DFT results

At the GGA-PBEsol level, HfO₈Ta₃ in R3̄ (at 4.5 GPa) shows a density of states within about 0.4 eV of the Fermi level of 0.623 states/eV per atom. According to GGA-PBE, As₂In₃Sb in P3m1 has a volume of 31.9 Å³ per atom. At the PBE+D3(BJ) level, InTe in C2/m shows a shear modulus (Hill average) of 17.36 GPa, a Young's modulus (Hill average) of 43.94 GPa and a Poisson's ratio (Hill average) of 0.265. According to GGA-PBEsol, La₄LuO₁₂Sc₃ in P1̄ (+1% uniaxial strain along [001]) has a volume of 13.5 Å³ per atom. At the r²SCAN level, BaLa₂O₆Ti in R32 (at 4 GPa) shows a volume of 16.9 Å³ per atom. According to MACE-MPA-0 (machine-learned potential), Al₂GaInS₆ in Pm has a shear modulus (Hill average) of 13.45 GPa, a Young's modulus (Hill average) of 34.93 GPa, a Poisson's ratio (Hill average) of 0.299, a longitudinal speed of sound in a polycrystal of 3.994 km/s, a transverse speed of sound in a polycrystal of 2.140 km/s and an elastic Debye temperature of 245.4 K. At the PET-OMat-S (machine-learned potential) level, Al₂CoCu₂Ti in Amm2 shows a volume of 13.2 Å³ per atom. At the MS2 level, Al₂InN₄Sc in P1 (P1 order with 56% unlike pairs) (remark: doubtful: it includes the strain energy of another functional's geometry) shows a formation energy of -1.14 eV per atom. According to HSEsol, LuO₄Ta in C2 has a theoretical band gap of 4.49 eV. According to GGA-PBE, LiNaNb₂O₆ in R3 (+1.6% biaxial strain in the (11-20) plane) has a lattice constant c of 14.24 Å, a density of 4.284 g/cm³, a mean distance to the nearest neighbour of 1.954 Å, a shortest distance from Na to its first shell of neighbours of 2.361 Å, a longest distance from Na to its first shell of neighbours of 2.558 Å and a strain normal to the (11-20) plane of -0.838 %. At the SevenNet-0 (machine-learned potential) level, AlCu₂InO₄ in C2/m shows a lowest optical phonon at the zone centre (negative if imaginary) of 99.40 cm⁻¹. According to r2SCAN+D3(BJ)-ATM, beta-Nb2N in P-31m (-2.4% biaxial strain in the (0001) plane) has a density of states within about 0.2 eV of the Fermi level of 0.351 states/eV per atom. According to GGA-PBE, MgO₂ in P4₂/mnm has a density of states within about 0.2 eV of the Fermi level of 1.641 states/eV per atom and an energy relative to the R-3m structure of 790.0 meV/atom. According to GGA-PBE, Ge₂MgSb₄Sn in Cm (-3% uniaxial strain along [010]) (remark: doubtful) has an energy relative to the unstrained cell of 8.261 meV/atom. At the GFN1-xTB (tight binding) level, Ga5AlN6 in R3 shows a volume of 12.8 Å³ per atom. According to GGA-PBE, thiospinel MnS₄Sc₂ (-0.8% uniaxial strain along [001]) has a largest spin moment on one atom of 4.062 μB, an energy relative to the unstrained cell of 0.226 meV/atom and a uniaxial stress, positive in tension of -0.404 GPa. In the lab, unstrained MnS4Sc2 (cubic spinel, Fd-3m) shows an ordered moment of 5.27 μB (single crystal, for Mn, 1.38 K, single-crystal neutron diffraction refinement). At the PET-OMat-S (machine-learned potential) level, Ni2In-type Mn₂Sn (-1% uniaxial strain along [1-100]) shows a volume of 16.0 Å³ per atom. In experiments on unstrained Mn2Sn (P63/mmc), the volume is 15.48 Å³/atom (diffraction). At the GGA-PBE level, TaNbCN in Pmm2 shows a density of states within about 0.4 eV of the Fermi level of 0.504 states/eV per atom and an energy relative to the Cm order with 75% unlike pairs of -0.752 meV/atom. According to B3LYP, lonsdaleite (C) has a theoretical band gap of 5.33 eV. Experimentally, C (phase not stated) has a band gap of 5.4 eV. At the GGA-PBEsol level, CrN₃Sr₂ in P1̄ (at 3 GPa) (remark: doubtful) shows a hole mass (harmonic mean over directions) of 1.554 m_e. At the GGA-PBEsol level, Sc2In2Al3N7 in R3m (+3% biaxial strain in the (0001) plane, other dimensions held) shows a mean electron effective mass of 0.53 electron masses. According to CHGNet 0.3.0+D3(BJ) (machine-learned potential), O₆PbSnSr₂ in C2/m (+4.5% biaxial strain in the (001) plane) has a volume of 15.0 Å³ per atom. According to GGA-PBEsol, B₄In₄N₁₂ScY₃ in P3m1 (remark: doubtful) has a hole mass (harmonic mean over directions) of 3.129 m_e. At the B3LYP level, GeO₄Ti in Cmmm (+1.6% biaxial strain in the (001) plane) shows a theoretical smallest direct gap of 3.102 eV. According to GGA-PBE, W2NbGeSi5 in I4mm has a theoretical band gap of 0.00 eV. At the rev-vdW-DF2 level, FeTe in Fm3̄m (remark: not the ground state) shows a formation energy of 0.35 eV per atom. According to GGA-PBE, Ga₂Li₂Sr in I4/mmm has a volume of 22.4 Å³ per atom. According to GGA-PBE, Na2CuF4 in P21/c (+1.5% biaxial strain in the (100) plane) has a net magnetic moment of 0.14 μB per atom. At the GGA-PBEsol level, PbBiFeTiO6 in Imm2 shows a net magnetic moment of 0.50 μB per atom. At the PET-OMat-S (machine-learned potential) level, Al₇As₆P in Imm2 (remark: without LO-TO splitting) shows a highest zone-center phonon frequency of 420 cm⁻¹. According to HSE03, a two-dimensional (2D) nanosheet of AsBiSeTe₂ has a theoretical smallest direct gap of 1.279 eV. According to GGA-PBEsol, NbN in I41md (remark: without LO-TO splitting) has a highest zone-center phonon frequency of 587 cm⁻¹.